Calculated properties

Q: What does SCC-DFTB+LJ (tight binding) give for C₄H₁₀ in P2₁/c, monoclinic (at 4 GPa) (remark: doubtful)?
A: The directional harmonic mean hole mass ⟨1/mh*⟩⁻¹ is 5.408 m₀.

Q: What does r²SCAN give for RbCuF₆ in R3̄, rhombohedral (lattice fixed to that of CsCuF₆)?
A: The Hill-averaged shear modulus GH is 4.20 GPa, the Young's modulus E in the Hill approximation is 10.72 GPa, the C11 is 16.11 GPa, the C12 is 5.03 GPa, the C13 is 3.62 GPa and the C33 is 14.99 GPa.

Q: What does PET-OMat-S (machine-learned potential) give for Ge₂Si₁₁C in Imm2, orthorhombic?
A: The Hill-averaged shear modulus GH is 60.45 GPa, the Young's modulus E in the Hill approximation is 148.1 GPa, the ν (Hill average) is 0.225, the Vickers hardness (empirical model) is 9.127 GPa, the polycrystalline longitudinal elastic wave velocity vl is 7.671 km s⁻¹ and the S-wave velocity of the polycrystalline material is 4.571 km s⁻¹.

Q: What does BEEF-vdW give for CrPt₅ in Pm, monoclinic (lattice fixed to that of CrAu₅)?
A: The total magnetic moment per atom is 0.00 Bohr magnetons per atom.

Q: What does GGA-PBEsol give for Ti₆RhPd in Pm3̄, cubic (remark: doubtful: the average over energy may be far from the value at the Fermi level itself, and can even change the other way)?
A: The mean density of states in a window of roughly ±0.2 eV centred on EF is 1.419 states/eV per atom.

Task: estimate the PET-OMat-S (machine-learned potential) result for MnCoC2 in Pm.
Answer: B0 201 GPa

Q: What does mBEEF give for inverse perovskite Ca₃SnO (at 1 GPa)?
A: The volume per atom is 22.6 Å³/atom.
In experiments on Ca3SnO (Pm-3m) at ambient pressure, the volume is 22.59 Å³/atom (diffraction).

Task: estimate the r²SCAN result for W₃Te₄ in P6₃/m, hexagonal.
Answer: heat of formation 0.27 eV per atom